DFT results

Ge1 Sb2 Se4 (I$\bar{4}$m2) was studied in SevenNet-l3i5 (machine-learned potential), where its formation enthalpy equals -0.18 eV atom⁻¹.

Within PBE, ordered Sn$_{0.25}$Si$_{0.25}$Ge$_{0.5}$ (P3m1) (+2.4% [11$\bar{2}$0] uniaxial strain, lateral dimensions fixed) (remark: without LO-TO splitting) is found to have an ω$_{max}$(Γ) of 354 cm⁻¹.

Within GFN1-xTB (tight binding), Mo4SSe7 (Cm) (at 2 GPa) is found to have an electron band mass of 0.94 mₑ.

Within GLLB-SC, SnSi5C6 (Pm) (-0.75% biaxial strain in the (001) plane) is found to have a calculated minimum vertical band gap of 2.054 eV.

Al1 In2 O6 Sc1 (P$\bar{6}$m2) was studied in LDA, where its bulk modulus B equals 191 GPa.

rutile SnO$_2$ ([001] axis strained uniaxially by +1%) was studied in LDA, where its atomic volume equals 12.2 Å³/atom. In the lab, unstrained SnO2 (P42/mnm) shows a volume of 11.92 Å³/atom (diffraction).

Within PBE, C4 Nb3 Ti3 (P$\bar{3}$m1) (at p = 10 GPa) is found to have an average DOS within approximately ±0.2 eV of the Fermi level of 0.427 states/eV per atom.

Cd1 Sb4 Sn2 Zn1 (I$\bar{4}$) ([100] axis strained uniaxially by -2%) was studied in LDA, where its calculated E$_g$ equals 0.00 eV.

Within PBEsol, Cd1 Mn1 S3 Zn1 (Imm2) (biaxial ε$_∥$ = +1.5%, (001) plane) is found to have a longest Zn bond length in the first coordination shell of 2.348 Å and a strain perpendicular to the (001) plane of -2.029 %.

Within LDA, O3 Te1 (R$\bar{3}$c) (biaxial ε$_∥$ = -3%, (0001) plane) is found to have a calculated E$_g$ of 1.00 eV. In the lab, unstrained O3 Te1 (VF3-type rhombohedral (phase I, beta-O3 Te1), R-3c) shows a band gap of 3.25 eV (powder).

alpha-CsPbI$_3$ (Pm$\bar{3}$m) was studied in PBEsol, where its formation enthalpy equals -1.16 eV atom⁻¹. In the lab, CsPbI3 (Pnma) shows a formation enthalpy of -538.9 kJ/mol (solution calorimetry in DMSO).

Within PBE, Co2NiSi6 (Cmcm) (remark: doubtful: it includes the strain energy of another functional's geometry) is found to have a relative energy E$_{rel}$ (reference: I4/mmm ordering) of -3.066 meV atom⁻¹.